First-principles data

We ran r2SCAN on a substitutional zinc impurity at the cadmium site (Zn_{Cd}) in cadmium diarsenide (space group I4_122, No. 98) (1 in every 8 substituted) and found that its calculated maximum bandgap in the neighbourhood of the Fermi energy is 0.603 eV and its calculated ε(lowest unoccupied) − ε(highest occupied) is 0.603 eV. In the lab, undoped CdAs2 (I4122) shows a band gap of 1.0 eV (approximate value, crystalline).
We ran DD-RSH-CAM on ordered inverse spinel zinc orthotitanate and found that its calculated maximum bandgap in the neighbourhood of the Fermi energy is 5.763 eV and its calculated ε(lowest unoccupied) − ε(highest occupied) is 5.763 eV. Experiment gives Zn2TiO4 (cubic inverse spinel, Fd-3m) an optical gap of 3.56 eV (direct Tauc plot, phase assigned within multiphase powder, diffuse reflectance Tauc plot).
We ran HSE06 on a substitutional palladium impurity at the calcium site (Pd_{Ca}) in davemaoite (calcium metasilicate) (space group Pm-3m, No. 221) (25% Pd doping) (remark: doubtful: the cells may differ in a second way, such as a distortion that only some of them made, so their differences needn't come from the stated change) and found that its calculated maximum bandgap in the neighbourhood of the Fermi energy is 2.750 eV and its calculated ε(lowest unoccupied) − ε(highest occupied) is 2.750 eV.
When Mn2InTaO6 (space group R3, No. 146) is calculated with r2SCAN+rVV10, the calculated maximum bandgap in the neighbourhood of the Fermi energy is 2.115 eV and the calculated ε(lowest unoccupied) − ε(highest occupied) is 2.115 eV.
We ran HSE06 on a substitutional lead impurity at the bismuth site (Pb_{Bi}) in RhBiS (space group P2_13, No. 198) (1 in every 8 substituted) and found that its calculated maximum bandgap in the neighbourhood of the Fermi energy is 0.737 eV and its calculated ε(lowest unoccupied) − ε(highest occupied) is 0.000 eV.
We ran HSE06 on Ga4PAs2Sb (space group Amm2, No. 38) and found that its calculated maximum bandgap in the neighbourhood of the Fermi energy is 0.500 eV and its calculated ε(lowest unoccupied) − ε(highest occupied) is 0.500 eV.
When InGa2Al5N8 (space group C222, No. 21) is calculated with WC, the calculated maximum bandgap in the neighbourhood of the Fermi energy is 2.450 eV and the calculated ε(lowest unoccupied) − ε(highest occupied) is 2.450 eV.
We ran HSE06 on a neutral P vacancy (site 2 of 2) in InGa4P3As2 (space group I-4m2) (30-atom cell) and found that its calculated maximum bandgap in the neighbourhood of the Fermi energy is 1.183 eV and its calculated ε(lowest unoccupied) − ε(highest occupied) is 0.000 eV.
When a substitutional lanthanum impurity at the zirconium site (La_{Zr}) (site 1 of 3) in HfZr3S7Se (space group P3m1, No. 156) (1 in every 9 substituted) is calculated with r2SCAN+D3(BJ) (remark: doubtful: the moment doesn't fit the electron count, so bands are partly filled on this k-mesh), the calculated maximum bandgap in the neighbourhood of the Fermi energy is 0.662 eV and the calculated ε(lowest unoccupied) − ε(highest occupied) is 0.000 eV.
When BaGe2 (space group Pnma) is calculated with HSE06, the calculated maximum bandgap in the neighbourhood of the Fermi energy is 1.109 eV and the calculated ε(lowest unoccupied) − ε(highest occupied) is 1.109 eV. In the lab, BaGe2 (Pnma) shows a band gap of 1.0 eV (orthorhombic).
When Li2SrSnSe4 (space group I-42m, No. 121) is calculated with r2SCAN, the calculated maximum bandgap in the neighbourhood of the Fermi energy is 2.089 eV and the calculated ε(lowest unoccupied) − ε(highest occupied) is 2.089 eV.
We ran r2SCAN+rVV10 on a substitutional selenium impurity at the phosphorus site (Se_{P}) (site 3 of 6) in In3Ga4P6As (space group Imm2, No. 44) (1 in every 12 substituted) and found that its calculated maximum bandgap in the neighbourhood of the Fermi energy is 0.986 eV and its calculated ε(lowest unoccupied) − ε(highest occupied) is 0.000 eV.
When Cd substituting for In (6-fold site) in Ba2In2O5 (space group Pmm2) (25% Cd) is calculated with HSE06 (remark: doubtful: the k-mesh, or the interpolation on it, may be too coarse), the calculated maximum bandgap in the neighbourhood of the Fermi energy is 0.758 eV, the net spin magnetization integrated over the cell is 0.500 μ_B and the maximum site-projected spin moment is 0.163 μ_B. When Ba2In2O5 (Ima2) is measured, the optical gap is 2.94 eV (at an unstated temperature, by diffuse reflectance spectroscopy, on a polycrystal).
When a neutral missing oxygen atom (V_{O}) (site 1 of 4) in SnGeSi2O8 (space group P2, No. 3) (simulation box of 24 atoms) is calculated with r2SCAN, the calculated maximum bandgap in the neighbourhood of the Fermi energy is 2.948 eV and the calculated ε(lowest unoccupied) − ε(highest occupied) is 2.948 eV.
When Bi3InSe6 (space group Cm, No. 8) is calculated with HSE06+D3(BJ), the calculated maximum bandgap in the neighbourhood of the Fermi energy is 1.004 eV and the calculated ε(lowest unoccupied) − ε(highest occupied) is 1.004 eV. Experimentally, Bi1.5In0.5Se3 (alloy, R-3m) has a band gap of 0.6 eV (film, optical).
When MgZn3SeTe3 (space group Cm, No. 8) is calculated with HSEsol, the calculated maximum bandgap in the neighbourhood of the Fermi energy is 1.818 eV and the calculated ε(lowest unoccupied) − ε(highest occupied) is 1.818 eV.
When wurtzite CdSe (space group P63mc) is calculated with HSE06, the calculated maximum bandgap in the neighbourhood of the Fermi energy is 1.564 eV and the calculated ε(lowest unoccupied) − ε(highest occupied) is 1.564 eV. In experiments on it, the band gap is 1.8 eV (295 K).
When a substitutional cobalt impurity at the copper site (Co_{Cu}) in Sr2Cu2HfSe5 (space group C2/m, No. 12) (25% Co doping) is calculated with r2SCANh, the calculated maximum bandgap in the neighbourhood of the Fermi energy is 0.643 eV, the calculated ε(lowest unoccupied) − ε(highest occupied) is 0.643 eV, the net spin magnetization integrated over the cell is 2 μ_B and the maximum site-projected spin moment is 1.969 μ_B.
We ran HSE06 on neutral aluminum on the gallium site (Al_{Ga}) in GaAlSSe2 (space group Cc, No. 9) (simulation box of 30 atoms) and found that its calculated maximum bandgap in the neighbourhood of the Fermi energy is 3.293 eV and its calculated ε(lowest unoccupied) − ε(highest occupied) is 3.293 eV.
When NbCoTe2 (space group P3m1, No. 156) is calculated with r2SCAN+rVV10, the calculated maximum bandgap in the neighbourhood of the Fermi energy is 0.555 eV and the calculated ε(lowest unoccupied) − ε(highest occupied) is 0.555 eV.
We ran SCAN on Sb substituting for Pb in HPbOI (space group Pnma) (25% Sb) (remark: doubtful) and found that its calculated maximum bandgap in the neighbourhood of the Fermi energy is 1.138 eV.
When gallium sesquisulfide (space group I4_1md, No. 109) is calculated with DD-r2SCANH, the calculated maximum bandgap in the neighbourhood of the Fermi energy is 4.524 eV and the calculated ε(lowest unoccupied) − ε(highest occupied) is 4.524 eV. Experimentally, Ga2S3 (Cc) has a band gap of 3.2 eV.
We ran HSE06 on InGa4Al3N8 (space group P3m1, No. 156) and found that its calculated maximum bandgap in the neighbourhood of the Fermi energy is 2.286 eV and its calculated ε(lowest unoccupied) − ε(highest occupied) is 2.286 eV.
When a neutral platinum interstitial (Pt_{i}) in BaIrPtO6 (space group P312, No. 149) (simulation box of 27 atoms) is calculated with HSE06 (remark: doubtful), the calculated maximum bandgap in the neighbourhood of the Fermi energy is 0.873 eV.
When a substitutional bromine impurity at the sulfur site (Br_{S}) in Cu2CdSiS2Se2 (space group C2, No. 5) (1 in every 8 substituted) is calculated with HSE06, the calculated maximum bandgap in the neighbourhood of the Fermi energy is 1.550 eV and the calculated ε(lowest unoccupied) − ε(highest occupied) is 0.000 eV.
When a neutral Ba-on-Ti antisite in Ba3Ti2SnO9 (space group Cmm2) (30-atom cell) is calculated with HSE06, the calculated maximum bandgap in the neighbourhood of the Fermi energy is 4.774 eV and the calculated ε(lowest unoccupied) − ε(highest occupied) is 4.774 eV.
We ran HSE06 on In5Al3N8 (space group Pm, No. 6) and found that its calculated maximum bandgap in the neighbourhood of the Fermi energy is 1.925 eV and its calculated ε(lowest unoccupied) − ε(highest occupied) is 1.925 eV.
We ran r2SCAN on a neutral missing scandium atom (V_{Sc}) in ScSbO4 (space group C2/c, No. 15) (simulation box of 24 atoms) and found that its calculated maximum bandgap in the neighbourhood of the Fermi energy is 1.907 eV and its calculated ε(lowest unoccupied) − ε(highest occupied) is 0.000 eV.
We ran HSE06 on a 2D form of HfSn4SSe9 and found that its calculated maximum bandgap in the neighbourhood of the Fermi energy is 1.024 eV and its calculated ε(lowest unoccupied) − ε(highest occupied) is 1.024 eV.
When a neutral missing magnesium atom (V_{Mg}) (site 1 of 3) in Mg3Cd2Zn2O7 (space group Cm, No. 8) (simulation box of 42 atoms) is calculated with DD-PBE0, the calculated maximum bandgap in the neighbourhood of the Fermi energy is 1.610 eV, the calculated ε(lowest unoccupied) − ε(highest occupied) is 0.854 eV, the net spin magnetization integrated over the cell is 2 μ_B and the maximum site-projected spin moment is 0.659 μ_B.
When Sr2ScRuO6 (space group C2/m, No. 12) is calculated with HSE06 (remark: not the ground state), the calculated maximum bandgap in the neighbourhood of the Fermi energy is 1.930 eV, the calculated ε(lowest unoccupied) − ε(highest occupied) is 1.930 eV and the maximum site-projected spin moment is 1.853 μ_B. Experiment gives Sr2ScRuO6 (P21/c) an ordered moment of 1.97 μB (for Ru, 3 K, neutron powder diffraction).
We ran r2SCAN on a neutral oxygen interstitial (O_{i}) in Rb2KNbO4 (space group I-42m, No. 121) (simulation box of 32 atoms) and found that its calculated maximum bandgap in the neighbourhood of the Fermi energy is 3.686 eV and its calculated ε(lowest unoccupied) − ε(highest occupied) is 3.686 eV.